Simulation summary

PNO (P3₂, No. 145); r2SCAN; computed band gap Eg: 6.19 eV
GaPO₂S₂ (P1, No. 1); EV93; me*: 0.97 m_0
VCoSi (P63mc); PBEsol; volume: 11.9 Å³ per atom [expt.: VCoSi (Pnma): volume = 12.23 Å³/atom (293 K, diffraction)]
Rh₄Co (I4/m, No. 87); v2-sregTM; DOS within ~0.2 eV of EF: 1.308 states/eV per atom; spin polarization near EF: -1.59 %; highest spin magnetic moment among all atomic sites: 1.841 Bohr magnetons
PbClBr (P3m1); r2SCAN+rVV10; volume: 32.9 Å³ per atom
YTaSbO (P4/nmm); PBEsol; formation energy per atom: -1.68 eV/atom
HfTiPd₂W₂ (Imm2, No. 44); r2SCAN; DOS within ~0.2 eV of EF: 0.951 states/eV per atom
manganese monosilicide (Pm-3m, No. 221); r2SCAN; ρ_calc: 6.516 g/cm³; average nearest-neighbor distance ⟨dNN⟩: 2.395 angstrom; unit-cell parameter a: 2.766 angstrom; average Mn-site bond length (8 nearest neighbors): 2.395 angstrom [expt.: MnSi (cubic, P213): density = 5.85 g/cm³ (theoretical density)]
ilmenite-type zinc metagermanate (R-3, No. 148); PBEsol; wavenumber of the lowest-lying optical phonon at the Brillouin zone centre (negative if imaginary): 125.8 1/cm; average ε∞: 4.467; directionally averaged long-wavelength refractive index: 2.113
MoCuAl4 (R-3m); rMS-RPBEl; DOS within ~0.2 eV of EF: 0.468 states/eV per atom
zinc-blende CdS (F-43m), +1% uniaxial strain along [001]; PET-OMat-S (machine-learned potential); ΔE vs. the undeformed cell: 0.284 meV per atom; longitudinal stress in uniaxial tension (+) or compression (−): 0.331 GPa
MgHfPtZn (F-43m, No. 216), biaxially strained by +0.75% in the (001) plane; PBEsol; wavenumber of the lowest-lying optical phonon at the Brillouin zone centre (negative if imaginary): 95.38 1/cm
HfZr₂Ta₃Mn₆ (Cmmm, No. 65); r2SCAN; volume: 15.0 Å³ per atom
ZnO2 (Pa-3), +3% biaxial strain in the (001) plane; HSE06; computed min. direct gap: 4.433 eV; ΔE vs. the undeformed cell: 12.12 meV per atom; mean in-plane stress σ∥ (positive = tensile): 6.157 GPa
YGa₂AlN₄ (Pmm2, No. 25); r2SCAN+D3(BJ); wavenumber of the lowest-lying optical phonon at the Brillouin zone centre (negative if imaginary): 122.8 1/cm; average ε∞: 5.800; directionally averaged long-wavelength refractive index: 2.408
Ca₂AuO₂Br (R-3m, No. 166), -4.5% equibiaxial strain in (0001), other strain components zero; r2SCAN; ΔE vs. the undeformed cell: 42.36 meV per atom; mean in-plane stress σ∥ (positive = tensile): -8.387 GPa
scheelite lutetium orthovanadate, at a pressure of 5 GPa; SevenNet-l3i5 (machine-learned potential); wavenumber of the lowest-lying optical phonon at the Brillouin zone centre (negative if imaginary): 110.0 1/cm
NbRhCoZn (I-4m2, No. 119), at a pressure of 20 GPa; r2SCAN; volume: 12.6 Å³ per atom
ZnBeSe2 (I-42d); SG4; volume: 19.3 Å³ per atom
Pb₄MgS₅ (R-3m, No. 166); PBEsol; bulk modulus B: 63 GPa
MoWGe4 (Cmmm); PBEsol+DMFT; largest paramagnetic-state d-shell local moment at long times: 0.095 Bohr magnetons; max. instantaneous d moment: 1.708 Bohr magnetons; quasiparticle mass enhancement: 1.040
MgHfPd₂ (Fm-3m, No. 225), biaxially strained by +2% in the (111) plane; PET-OMat-S (machine-learned potential); wavenumber of the lowest-lying optical phonon at the Brillouin zone centre (negative if imaginary): 73.18 1/cm
Ti₃Cu₂ (I4/mmm, No. 139), at a pressure of 8 GPa; PET-OMAD-S (machine-learned potential) (remark: without LO-TO splitting); highest optical phonon frequency at Γ: 311 1/cm
MgCa₂F₆ (P-31m, No. 162); LDA; harmonic mean of the directional hole effective masses: 1.915 m_0
Mn₂CoAl (F-43m, No. 216), biaxially strained by +3% in the (110) plane; PET-OMat-S+D3(BJ) (machine-learned potential); wavenumber of the lowest-lying optical phonon at the Brillouin zone centre (negative if imaginary): 213.4 1/cm
RuNi3Si8 (Pm-3m), +0.8% biaxial strain in the (001) plane; PBEsol (remark: doubtful); ΔE vs. the undeformed cell: 0.659 meV per atom
Ca₄Au (Pm-3m, No. 221); PET-OMat-S (machine-learned potential); volume: 39.0 Å³ per atom
Cs₂MgH₄ (I4/mmm, No. 139), uniaxially strained by +1.6% along [100]; LDA; ΔE vs. the undeformed cell: 0.464 meV per atom; longitudinal stress in uniaxial tension (+) or compression (−): 0.603 GPa
Ni₂PtAl₃ (Cmmm, No. 65), keeping the Ni₂CuAl₃ lattice; HSE06 (remark: without LO-TO splitting); highest optical phonon frequency at Γ: 375 1/cm
WVMo₂S₈ (P-6m2, No. 187); rVV10 (remark: without LO-TO splitting); highest optical phonon frequency at Γ: 440 1/cm
Rh3Cd (P63/mmc); PBEsol (remark: doubtful); DOS within ~0.2 eV of EF: 1.424 states/eV per atom
K₃RbBeSb₂ (R3m, No. 160); PBEsol; bulk modulus B: 14 GPa